First-principles data

vdW-DF-C09 run on Ta-Ru-Al compound Ta2Ru5Al3 (P-1, no. 2), substitutional Hg impurity at the Al site (site 1 of 2), 1 out of 9 (remark: doubtful: it includes the strain energy of another functional's geometry) finished: substitution energy E_sub = 2.54 eV
PBEsol run on Ba-Ca-Zn compound BaCaZn (I4mm, no. 107) finished: mean atomic volume = 34.0 Å^3/atom
vdW-DF-C09 run on MgPb2I6 (C2/m), sheet, 2 layers finished: calculated minimum direct energy gap = 2.868 eV
SevenNet-l3i5 (machine-learned potential) run on hafnium zirconium carbide (HfZrC) (P3m1, no. 156) finished: bulk modulus B = 118 GPa
HSE06 run on Ti-Zn-Ga compound Ti3Zn2Ga (Cmmm, no. 65), (100) slab, film 7.9 angstroms in thickness finished: work function Φ = 4.07 eV
MEAM (force field) run on Ni-Cu compound Ni3Cu (C2/m, no. 12), (010) slab, film 3.7 angstroms in thickness finished: γ_surf = 1.78 J/m²
PBEsol run on ordered In0.5Al0.5N (Pna21, no. 33), (010) slab, film 10.0 angstroms in thickness finished: γ_surf = 1.88 J/m²
HISS run on C24Mo13Si2Ti13 (P1, no. 1), far configuration (remark: doubtful: it includes the strain energy of another functional's geometry) finished: energy of the pair relative to the two isolated defects = -1.612 eV
rVV10 run on Hf2TiSe6 (P-31m), sheet, 1 layer finished: IP = 5.50 eV
r2SCAN run on MnNiZn6 (P4/mmm), neutral Zn vacancy (site 1 of 2), 32-atom cell, from the pure elements finished: formation energy E_f = 0.97 eV
PBEsol run on At2Cl2Cs2Pb (I4/mmm, no. 139), (100) slab, film 14.1 angstroms in thickness finished: conduction band minimum below the vacuum level = 2.83 eV
HLE17 run on GaNOZn (Pmc21, no. 26), (010) slab, film 16.7 angstroms in thickness finished: conduction band minimum below the vacuum level = 5.09 eV
HSE06 run on chalcopyrite CdSnAs2 (I-42d) finished: calculated largest gap near E_F = 0.368 eV, calculated E_LUMO − E_HOMO = 0.368 eV; vs measured: band gap = 0.26 eV
r2SCAN+rVV10 run on orthorhombic CuGeO3 (Pmma, no. 51), substitutional Co impurity at the Cu site, 1 out of 6 (remark: not the ground state) finished: lattice constant a = 8.163 Å, b = 2.948 Å, lattice parameter c = 4.830 Å, doped-site bond distance d_avg, averaged over the 4 nearest neighbours = 1.978 Å, relative change in mean atomic volume = -0.258 %
r2SCAN run on BiPSc2 (R3m, no. 160), neutral Bi self-interstitial, cell size N_atoms = 28 finished: N(E) within ~0.4 eV of E_F = 0.475 states/eV per atom
HSE06 run on SiWO5 (C2/c), V substituting for Si, 1 in 4 finished: calculated largest gap near E_F = 2.917 eV, calculated E_LUMO − E_HOMO = 0.176 eV, total spin moment per cell = 1 μ_B, max. atomic spin moment m_s = 0.219 μ_B